Simulation summary

[PBE+D3(BJ)] InAlAs2 [Ima2]: calculated widest gap near the Fermi level = 0.605 eV, calculated gap between filled and empty levels = 0.605 eV
[B3LYP] pyrite-type RuS2 [Pa-3]: calculated widest gap near the Fermi level = 2.162 eV, calculated gap between filled and empty levels = 2.162 eV; vs experiment: band gap 1.3 eV (indirect)
[GGA-PBEsol] Hf1 S4 Sn1 [P3m1]: calculated widest gap near the Fermi level = 1.017 eV, calculated gap between filled and empty levels = 1.017 eV
[GGA-PBE] GaAl3O6 [R3], neutral Al vacancy (site 1 of 3), 40-atom cell: calculated widest gap near the Fermi level = 4.257 eV, calculated gap between filled and empty levels = 0.000 eV; vs experiment: GaAl3O6 (alloy, R-3c): band gap 7.88 eV (film, XPS energy-loss onset)
[SCAN] lithium chloride (LiCl) [R3̄m], S substitutional on Cl, biaxial ε∥ = +1% on (111), 3.7% S: calculated widest gap near the Fermi level = 5.397 eV, calculated gap between filled and empty levels = 0.898 eV; vs experiment: undoped LiCl (rock-salt, Fm-3m): band gap 9.5 eV (approximate)
[DFT-LDA] ordered Sc₀.₇₅In₀.₂₅N [I4/mmm]: calculated widest gap near the Fermi level = 0.409 eV, calculated gap between filled and empty levels = 0.409 eV
[HSE03] tungstia (WO₃) [Im3̄], Mo substitutional on W, on 1 of 8 sublattice sites: calculated widest gap near the Fermi level = 0.998 eV, calculated gap between filled and empty levels = 0.998 eV; vs experiment: undoped WO3 (monoclinic): band gap 2.6 eV (approximate value)
[PBE0] Mo1 S1 Se1 [P6̄m2]: calculated widest gap near the Fermi level = 1.796 eV, calculated gap between filled and empty levels = 1.796 eV; vs experiment: Mo1 S1 Se1 (P3m1): optical gap 1.68 eV (film, 1 layer, photoluminescence)